Calculated properties

Q: What does DFT (LDA) give for CoNiGeSi (space group Pmn21) (+1.2% uniaxial strain along [010])?
A: The cell length a is 3.160 Å, the b-axis length is 5.272 Å, the lattice constant c is 5.751 Å, the volumetric mass density is 7.569 g/cm3, the avg. NN distance rNN is 2.266 Å and the minimum distance from Ge to its nearest neighbors is 2.308 Å.

Measurements on Rh2S3 (Pbcn) at ambient pressure find a volume of 15.54 Å³/atom (diffraction).
Q: What does MACE-MPA-0 (machine-learned potential) give for Rh2S3 (space group R-3c) (at 3 GPa)?
A: The volume per atom is 16.5 Å³/atom.

Task: estimate the DFT (LDA) result for ScZnGaO4 (space group R3m) (on the lattice of ScZnAlO4).
Answer: theoretical electronic band gap 2.65 eV

Task: estimate the DFT (PBEsol) result for Sn2PbSi (space group Pmm2) (uniaxial strain ∥ [010]: +2.25%).
Answer: DOS within ~0.2 eV of EF 0.120 states/eV per atom, energy relative to the unstrained structure 2.709 meV/atom and uniaxial stress (+ tensile, − compressive) 1.200 GPa

Task: estimate the PBE+D3(BJ) result for PtSSe (space group C2/m) (uniaxial strain ∥ [001]: -1%).
Answer: maximum distance from S to its first-shell neighbors 2.409 Å and average strain perpendicular to the loading direction 0.442 %

Task: estimate the DFT (r2SCAN) result for SnGe3 (space group P-3m1) ((0001) in-plane biaxial strain of +4.5%).
Answer: lowest zone-center optical phonon frequency (negative if imaginary) 40.22 cm^-1

Experimentally, unstrained SiC (3C, F-43m) has a smallest direct gap of 6.0 eV (298 K).
Task: estimate the DFT (PBE) result for wurtzite SiC (uniaxial strain ∥ [1-100]: +1.2%).
Answer: theoretical smallest direct gap 3.875 eV

Q: What does RPBE give for anti-K2NiF4-type Ba4Sb2O?
A: The theoretical smallest direct gap is 1.214 eV.

Task: estimate the MACE-MPA-0 (machine-learned potential) result for NbTaSi (space group Ima2).
Answer: formation energy from the elements -0.59 eV per atom

Task: estimate the HSE06@PBE result for RbAlH4 (space group I-4m2).
Answer: theoretical electronic band gap 4.93 eV

Task: estimate the GFN1-xTB (tight binding) result for Ga2Al3P3As2 (space group Cm).
Answer: lowest zone-center optical phonon frequency (negative if imaginary) 61.81 cm^-1

Q: What does DFT (PBE) give for HfZr2VN4 (space group P4mm)?
A: The volume per atom is 11.4 Å³/atom.

Q: What does PBEsol+D3(BJ) give for an isolated sheet of Bi3SbTe6?
A: The electron affinity χ is 4.20 eV.

Task: estimate the r²SCAN+D3(BJ) result for Sn5S7Se3 (space group P3m1) (remark: doubtful: it includes the strain energy of another functional's geometry).
Answer: formation energy from the elements -0.54 eV per atom

Q: What does PET-OMat-S (machine-learned potential) give for GeTaCSn (space group Pmm2) (remark: doubtful: it relaxed to a cell whose proportions differ from the given one's by over 8%)?
A: The bulk modulus B0 is 69 GPa.

Q: What does DFT (PBEsol) give for Fe2PtPd (space group Pmmm)?
A: The magnetic moment per atom is 1.63 μ_B/atom.

Task: estimate the PBEsol+D3(BJ) result for Al5SbAs4 (space group R3m).
Answer: formation energy from the elements -0.30 eV per atom

Q: What does EAM (force field) give for Co2AgCu (space group P2/m) ((001) in-plane biaxial strain of +0.75%)?
A: The volume per atom is 13.2 Å³/atom.

In experiments on unstrained WSe2 (P63/mmc), the volume is 20.15 Å³/atom (diffraction).
Q: What does GFN1-xTB (tight binding) give for 2H-WSe2 (uniaxial strain ∥ [1-100]: +2%)?
A: The volume per atom is 19.1 Å³/atom.

Q: What does DFT (LDA) give for TiZrCN (space group P4/mmm)?
A: The DOS within ~0.2 eV of EF is 0.321 states/eV per atom and the ⟨vF⟩ is 6.185 10⁵ m/s.

Q: What does PBE+D3(BJ) give for Mo2S3Se (space group P3m1) (uniaxial strain ∥ [1-100]: -1%)?
A: The volume per atom is 17.7 Å³/atom.

Q: What does DFT (PBEsol) give for MnFe3Co4 (space group Cm) ((001) in-plane biaxial strain of +0.8%)?
A: The volume per atom is 11.0 Å³/atom.

Task: estimate the SevenNet-0 (machine-learned potential) result for Zn2InAl3O8 (space group Cm) (-4.5% biaxial strain in the (010) plane, other dimensions held).
Answer: energy relative to the unstrained structure 59.04 meV/atom and average in-plane stress (tensile positive) -21.38 GPa

Q: What does PBE+D3(BJ) give for Mo2SSe3 (space group P-3m1) ((0001) in-plane biaxial strain of -0.75%)?
A: The me* is 0.55 mₑ.